Calculations on Rh2Hf3Si3 [Cmcm, orthorhombic] with GGA-PBE yield a density of 10.47 g/cm³, an energy above competing phases of 15 meV/atom, a cohesive energy of 6.53 eV/atom and a states at Fermi level of 0.62 per eV per atom.
Calculations on VCa2O3Cl [P4/nmm, tetragonal] with r²SCAN yield a calculated band gap of 0.00 eV.
Calculations on NiAgKF6 [F-43m, cubic] with DD-r2SCANH with spin-orbit coupling yield an excess of the least direct gap over the band gap by DD-r2SCANH of 0.00 eV.
With HSE, we obtain for Ga2BeS4 [I-4, tetragonal] a calculated band gap of 3.88 eV.
Calculations on LiMn2Ge [F-43m] with r²SCAN yield an energy of formation of -0.23 eV/atom.
With GGA-PBE, we obtain for Cs2MnVCl6 [Fm-3m] a largest atomic moment of 4.34 μB, a magnetisation of 0.00 T and a lead of parallel spins over the best other order of -12 meV per magnetic atom.
With r2SCAN+rVV10, we obtain for Li2SrTe2 [P-3m1] a net moment of 0.00 μB/atom.
Calculations on Na5VO8S [Pc, monoclinic] with r²SCAN yield a net moment of 0.00 μB/atom.
Measurements on KClO4 (F-43m) find a volume of 17.37 Å³/atom (diffraction). With r²SCAN, we obtain for cubic KClO4 [F-43m] a volume of 17.3 Å³/atom.
With r2SCAN+rVV10, we obtain for ThCr2O6 [Fddd, orthorhombic] a net moment of 0.00 μB/atom.
When CrO3 (Ama2) is measured, the optical gap is 2.0 eV. With HSE, we obtain for chromium(VI) oxide (CrO3) [R3, rhombohedral] a calculated band gap of 2.15 eV.
With r²SCAN, we obtain for TaW6Ge [P4/mmm] (no spin) a volume of 16.0 Å³/atom.
With r2SCAN+rVV10, we obtain for AuCd2TlTe3 [Cmcm, orthorhombic] a net moment of 0.00 μB/atom.
Measurements on Nd2O2S (P-3m1) find a formation enthalpy of -1734 kJ/mol, or -3.594 eV/atom (powder, average of compiled experimental values). Calculations on neodymium oxysulfide (Nd2O2S) [P-3m1, trigonal] with r²SCAN yield an energy of formation of -3.38 eV/atom.
With HSE, we obtain for VRbF4 [P4/mbm, tetragonal] a calculated least direct gap of 3.52 eV.
Calculations on SbPO2F6 [P-1] with r2SCAN+D4 yield a volume of 14.0 Å³/atom.
With PBEsol+DMFT at 600 K, paramagnetic, we obtain for K2NiF4-type FeSr2O4 (double counting: following, kelvin: 600) a paramagnet's gap by DMFT of 0.0 eV, a paramagnet's largest lasting local moment along one axis by DMFT of 3.8 μB and a largest instantaneous local moment along one axis by DMFT of 3.93 μB.
Calculations on VCuO4 [Imma, orthorhombic] with r2SCAN+U yield a net moment of 0.00 μB/atom.
With r²SCAN, we obtain for MnLiIO6 [P312, trigonal] a spin polarisation of a current along its best direction of 0.0 %, a largest altermagnetic splitting of 0.00 eV and a mean altermagnetic splitting of 0.000 eV.
With RPBE, we obtain for CoMgIO6 [P312, trigonal] (compare: mixture) a volume in RPBE of 11.37 Å³ per atom and a formation energy in RPBE of -0.860 eV per atom.
With r²SCAN, we obtain for Cs2CaO4 [I41/amd, tetragonal] an energy of formation of -1.45 eV/atom.
With r2SCAN+rVV10, we obtain for MnK4O3I2 [C2/m, monoclinic] an energy of formation of -1.84 eV/atom.
With r²SCAN, we obtain for PbPdLi [Cmcm, orthorhombic] a density of 9.68 g/cm³, an energy above competing phases of -33 meV/atom, a cohesive energy of 3.27 eV/atom and a states at Fermi level of 0.28 per eV per atom.
Calculations on Hf3Y2Lu2O12 [P-1, triclinic] with GGA-PBE yield a calculated band gap of 4.49 eV.
With r2SCAN+rVV10, we obtain for ZnTl2Br4 [P21, monoclinic] a density of 5.95 g/cm³, an energy above competing phases of -20 meV/atom and a cohesive energy of 2.76 eV/atom.
Experimentally, Pb3O5Se (plumboselite, orthorhombic, Cmc21) has a density of 7.952 g/cm³ (X-ray density). With GGA-PBE, we obtain for Pb3O5Se [Cmc21, orthorhombic] a density of 6.48 g/cm³, an energy above competing phases of 30 meV/atom and a cohesive energy of 4.05 eV/atom.
With r²SCAN, we obtain for Ti3WB6 [Amm2] an energy of formation of -0.98 eV/atom.
With r²SCAN, we obtain for BeLi3F5 [Pmn21, orthorhombic] an energy of formation of -3.27 eV/atom.
Calculations on CoNaGeO4 [C2/m, monoclinic] (spin polarisation off) with r²SCAN yield a density of 5.53 g/cm³ and a cohesive energy of 4.52 eV/atom.
With GGA-PBE, we obtain for SrZnSn [P63/mmc] a net moment of 0.00 μB/atom.
With r²SCAN, we obtain for Fe3OsN4 [I-42m] a volume of 11.5 Å³/atom.
Calculations on InTlCl2 [P21/m, monoclinic] with r2SCAN+rVV10 yield an energy of formation of -1.10 eV/atom.